Computed values

- Si4TaTi3 [Pmmm, orthorhombic], ε_[100] = -1.6%, uniaxial: LDA DOS within ~0.2 eV of EF 0.553 states/eV per atom, strain energy per atom 1.746 meV per atom, σ_uniaxial (tensile > 0) -2.680 GPa
- AgNaTe [P4/nmm, tetragonal]: PET-OMAD-S (machine-learned potential) VRH shear modulus G 11.82 GPa, Young's modulus E in the Hill approximation 31.32 GPa, elastic modulus C11 56.99 GPa, elastic modulus C12 7.77 GPa, elastic modulus C13 22.98 GPa, elastic modulus C33 46.34 GPa
- Br6NiSn [R3, rhombohedral]: LDA effective mass of electrons 1.69 mₑ
- GaP [F-43m, cubic], in the GaAs lattice: B3LYP calculated band gap 1.93 eV; vs observed: unstrained GaP (F-43m): band gap = 2.26 eV (300 K)
- Cs2Pb2Cl3Br3 [P-4m2]: PBE crystallographic density Dx 4.202 g/cm3, average nearest-neighbor distance 3.152 angstrom, lattice parameter a 5.879 angstrom, unit cell dimension c 11.74 angstrom, average nearest-neighbor distance at the 6-coordinate Pb site 2.938 angstrom
- Ag2AuSn [Ama2, orthorhombic]: SevenNet-l3i5 (machine-learned potential) compression modulus 69 GPa
- Ir2Pd [I4/mmm, tetragonal], under biaxial strain of +1.6% in the (001) plane, other dimensions fixed: PBEsol DOS within ~0.2 eV of EF 1.299 states/eV per atom, ⟨vF⟩ 4.022 10⁵ m/s, strain energy per atom 15.16 meV per atom, mean in-plane stress (negative in compression) 10.22 GPa
- Cr2Tl [I4/mmm, tetragonal]: PBEsol average volume per atom 14.6 Å3/atom
- Ca2AsCl [P3m1]: GW (G₀W₀@PBEsol) calculated band gap 2.48 eV
- BrMn2Sb [P3m1, trigonal]: TPSS total magnetic moment per atom 0.00 μ_B/atom
- CsCl-type AlRu: PBE average volume per atom 13.6 Å3/atom; vs observed: volume = 13.39 Å³/atom (diffraction)
- CN3Ti4 [Pmmm, orthorhombic], under biaxial strain of +4.5% in the (001) plane, other dimensions fixed: PBEsol average nearest-neighbor distance 2.158 angstrom, minimum first-shell coordination distance d_min of Ti 2.152 angstrom, longest Ti–neighbour distance in the first coordination sphere 2.204 angstrom
- S7SeW4 [R3m, rhombohedral], (0001)-plane biaxial strain: +0.5%: PBE+D3(BJ) (0001) out-of-plane strain -0.257 %
- InAl3P4 [Amm2], on the lattice of InAl3As4: PBEsol0 calculated minimum direct band gap 2.786 eV
- LuNiP [F-43m, cubic]: PBE+U average volume per atom 16.4 Å3/atom
- Fe5Co3Mn2 [P4/mmm]: LDA total magnetic moment per atom 1.85 μ_B/atom
- Cs2LiVS4 [Fddd]: MACE-MPA-0 (machine-learned potential) average volume per atom 33.0 Å3/atom; vs observed: volume = 29.98 Å³/atom (diffraction)
- GeSn [P63/mmc, hexagonal]: LDA (remark: doubtful) N(EF) 0.469 states/eV per atom, ⟨vF⟩ 10.34 10⁵ m/s
- Mo4W [I4/m, tetragonal]: r2SCAN DOS within ~0.2 eV of EF 0.521 states/eV per atom
- In2Ga2SbAs3 [R3m]: PET-OMat-S (machine-learned potential) (remark: without LO-TO splitting) top zone-centre optical mode 236 cm-1
- ZrSi5N8 [R-3m]: MACE-MPA-0 (machine-learned potential) VRH shear modulus G 180.0 GPa, Young's modulus E in the Hill approximation 435.7 GPa, elastic modulus C11 524.4 GPa, elastic modulus C12 141.5 GPa, elastic modulus C13 112.0 GPa, elastic modulus C33 480.3 GPa
- BeZnSeTe [Pmm2], +2.4% biaxial strain in the (100) plane: PBE+D3(BJ) lowest Γ-point phonon frequency excluding acoustic modes (imaginary reported as negative) 43.13 cm-1
- Sr3Fe2O5Br2 [I4/mmm]: PBE (remark: doubtful: it includes the strain energy of another functional's geometry) formation energy -2.09 eV per atom
- AlNb [P4/mmm, tetragonal]: PET-OMat-S (machine-learned potential) elastic modulus C11 300.9 GPa, elastic modulus C12 42.54 GPa, elastic modulus C13 106.2 GPa, elastic modulus C33 192.1 GPa, elastic modulus C44 88.80 GPa
- MnCoNi2 [F-43m]: AM05 average volume per atom 10.9 Å3/atom
- CrZrCN [Cm]: MACE-MPA-0 (machine-learned potential) average volume per atom 10.3 Å3/atom
- CuIr [P-6m2, hexagonal]: LDA DOS within ~0.2 eV of EF 1.222 states/eV per atom, ⟨vF⟩ 2.992 10⁵ m/s
- ScInGa2O6 [R3]: PBEsol lattice parameter a 5.218 angstrom, unit cell dimension c 13.91 angstrom, crystallographic density Dx 6.001 g/cm3, average nearest-neighbor distance 2.005 angstrom
- FePd4Pt3 [I4/mmm, tetragonal]: EAM (force field) average volume per atom 14.2 Å3/atom
- Bi3GeScTe7 [P3m1, trigonal]: HSE06 calculated band gap 1.18 eV
- corundum-type Ti2O3 [R-3c], +0.5% biaxial strain in the (10-10) plane: GFN1-xTB (tight binding) average volume per atom 9.5 Å3/atom; vs observed: unstrained Ti2O3 (R-3c): volume = 10.44 Å³/atom (diffraction)
- Al4MgO8Zn [F-43m, cubic]: PBEsol calculated minimum direct band gap 4.433 eV